Compound & Symmetry & System & Functional & Result & observed \\
\hline
Ba$_{4}$CoNbO$_{8}$ (barium cobalt niobium oxide) & Cmmm, no. 65 & - & r2SCAN & density 6.21 g/cm^3; decomposition energy (negative if stable) -18 meV per atom; cohesive energy 5.78 eV atom⁻¹ & - \\
CsCoO$_{2}$ (cesium cobalt oxide) & Pna2$_{1}$, no. 33 & transition: Néel & r2SCAN+U fit to orders & θ$_{CW}$ (fit to energies of magnetic configurations) -1197 K; magnon bandwidth from energy mapping 142 meV; spin-wave velocity (total-energy mapping) 45.4 km/s & - \\
In$_{2}$AlN$_{3}$ (indium aluminum nitride) & Cmc2$_{1}$, no. 36 & - & an optimally tuned hybrid (PBE-based, with a spin-orbit correction) & computed optimally tuned hybrid-functional separation between the lowest direct gap and the fundamental gap 0.00 eV & - \\
LiIrB (lithium iridium boride) & Fddd, no. 70 & - & PBE & V/N 12.4 Å^3/atom & volume 12.21 Å³/atom (diffraction) \\